According to EV93, Al5Ni2Nb (100) (I4/mmm) (d_slab = 7.9 Å) has a density of states within about 0.2 eV of the Fermi level of 0.362 states/eV per atom.
At the PBEsol level, a thin film exposing the (100) face of Zn9Hf2Sc (~8 Å thick, indexed on the ordered crystal's axes, outermost Zn replaced by Hg) shows a density of states within about 0.2 eV of the Fermi level of 0.726 states/eV per atom.
At the optPBE-vdW level, a (101) film of NiCuIn4 (about 7 Å thick ({111} on the underlying cubic axes)) shows a density of states within about 0.2 eV of the Fermi level of 0.494 states/eV per atom.
At the PBEsol level, AlTaZrC (P6_3mc) shows a density of states within about 0.2 eV of the Fermi level of 0.313 states/eV per atom.
In the lab, SnMn3 (P63/mmc) shows an ordered moment of 3 μB (for Mn, by neutron diffraction). At the PBEsol+SOC level, SnMn3 (P6_3/mmc) shows a density of states within about 0.2 eV of the Fermi level of 1.071 states/eV per atom, a largest spin moment on one atom of 1.638 μB and a largest orbital moment on one atom, in size of 0.020 μB.
According to HSE06, the (11-20) surface of MgGa (P-6m2) (7.9 Å film) has a density of states within about 0.2 eV of the Fermi level of 0.333 states/eV per atom.
According to r2SCAN, Sn3In8 (100) (C2/m) (d_slab = 15.3 Å) (remark: doubtful: the cells may differ in a second way, such as a distortion that only some of them made, so their differences needn't come from the stated change) has a density of states within about 0.2 eV of the Fermi level of 0.378 states/eV per atom.
At the WC level, ScBa2O4 (100) (I4/mmm) (d_slab = 8.3 Å) shows a density of states within about 0.2 eV of the Fermi level of 1.141 states/eV per atom.
At the HSE06 level, Rh4MoZr5 (110) (P4/mmm) (d_slab = 4.7 Å) (remark: doubtful) shows a density of states within about 0.2 eV of the Fermi level of 0.677 states/eV per atom.
According to LDA, the (001) surface of Al5Se8 (F-43m) (15.6 Å film) has a density of states within about 0.2 eV of the Fermi level of 0.324 states/eV per atom.
According to r2SCAN, IrCr (101) (P4/mmm) (d_slab = 4.3 Å) (remark: doubtful: the cells may be in different spin or electronic states, so their differences needn't come from the stated change) has a density of states within about 0.2 eV of the Fermi level of 0.956 states/eV per atom.
According to PBEsol, Al8Nb3 (100) (C2/m) (d_slab = 4.6 Å) has a density of states within about 0.2 eV of the Fermi level of 0.495 states/eV per atom.
According to HSE06, Al2CuPtTi2 (11-20) (P-6m2) (d_slab = 8.7 Å) has a density of states within about 0.2 eV of the Fermi level of 0.702 states/eV per atom.
According to PBEsol, Ni3PtSi4 (010) (P2_1/m) (d_slab = 8.5 Å) has a density of states within about 0.2 eV of the Fermi level of 0.322 states/eV per atom.
According to BLYP, AlIn4N2As3 (R3m) has a density of states within about 0.2 eV of the Fermi level of 0.134 states/eV per atom.
At the HSE06 level, Ga2ZnAg4Ca (R-3m) shows a density of states within about 0.2 eV of the Fermi level of 0.284 states/eV per atom.